First-principles data

BEEF-vdW predicts that SnBa2CsS4Cl (P2_1/c) has a lattice constant a of 10.129 Å, a lattice constant b of 9.044 Å, a lattice constant c of 12.875 Å and a cell angle β of 91.09 degrees.

vdW-DF2 predicts that B2 AuCs has a lattice constant a of 4.452 Å. In experiments on it, a = 4.263 Å (X-ray diffraction).

B3LYP gives Sn2P2Se6 (P2_1/c) (on the r2SCAN+rVV10 structure) (remark: it relaxed far from the starting structure) a calculated least direct gap of 2.38 eV. As measured, it has a band gap of 1.73 eV (single crystal).

r²SCAN predicts that matlockite-type SrClF (P4/nmm) has a formation energy of -3.61 eV/atom.